Calculated properties

| formula | symmetry | case | theory | remark | result | lab value |
|---|---|---|---|---|---|---|
| HfWO5 | Cm | - | r2SCAN | - | theoretical smallest direct gap 1.284 eV | - |
| Zr2SiGe3 | C2 | - | LDA | doubtful: it includes the strain energy of another functional's geometry | formation energy from the elements -0.63 eV/atom | - |
| TaNb2MoC4 | Cm | +5.4% shear strain between [100] and [010] | HSE06 | - | DOS within ~0.2 eV of EF 0.196 states/eV per atom; E_strain 27.12 meV atom⁻¹; shearing stress 14.71 GPa | - |
| CaBi2S4 | I422 | at the lattice parameters of CaIn2S4 | PBEsol | - | DOS within ~0.2 eV of EF 0.125 states/eV per atom | - |
| ScHfIrCo | F-43m | - | PBEsol | - | length of lattice vector a 6.336 Å; volumetric mass density 12.39 g/cm3; average nearest-neighbor distance 2.744 Å; shortest Co–neighbor distance in the first coordination shell 2.744 Å; maximum distance from Co to its first-shell neighbors 2.744 Å | - |
| SrCa4Mg | P4/mmm | - | PBEsol | - | length of lattice vector a 4.009 Å; c-axis lattice parameter 14.59 Å; volumetric mass density 1.928 g/cm3; average nearest-neighbor distance 3.644 Å | - |
| La5SeP4 | R-3m | - | PET-MAD-S 1.6 (machine-learned potential) | - | lowest optical phonon frequency at Γ (imaginary shown as negative) 55.15 cm-1 | - |
| MgAu4Sb2 | P42/mnm | - | PBEsol | - | DOS within ~0.4 eV of EF 0.294 states/eV per atom | - |
| Co8P8Te5Se3 | P1 | -1% (001) biaxial strain | HSE06 | - | average volume per atom 15.6 Å³ per atom | - |
| Cu6AlGaPtO8 | F-43m | - | r2SCAN | - | DOS within ~0.4 eV of EF 0.539 states/eV per atom; electron spin polarization in an energy window around EF -78.71 %; maximum local spin moment 0.650 μ_B | - |
| HfNbF6 | Fm-3m | (111)-plane biaxial strain: +1%, cell clamped out of plane | PBEsol | - | DOS within ~0.2 eV of EF 1.268 states/eV per atom; E_strain 2.251 meV atom⁻¹; average in-plane stress (tensile positive) 1.868 GPa | - |
| SbBi3 | Im-3m | - | PBEsol | - | bulk modulus B 56 GPa | - |
| HfZrTiSe6 | Cm | at the lattice parameters of HfZrTiS6 | rev-vdW-DF2 | - | DOS within ~0.2 eV of EF 0.220 states/eV per atom | - |
| MgCd3SeTe3 | P3m1 | -3.6% (0001) biaxial strain | LDA | - | E_strain 22.11 meV atom⁻¹; average in-plane stress (tensile positive) -2.925 GPa | - |
| MgZr4N5 | Immm | +1.5% biaxial strain in the (001) plane | BEEF-vdW | - | DOS within ~0.2 eV of EF 0.264 states/eV per atom; E_strain 7.557 meV atom⁻¹; average in-plane stress (tensile positive) 6.848 GPa | - |
| PtMn | P4/mmm | - | r2SCAN | - | average volume per atom 14.8 Å³ per atom | volume = 13.79 Å³/atom (diffraction) |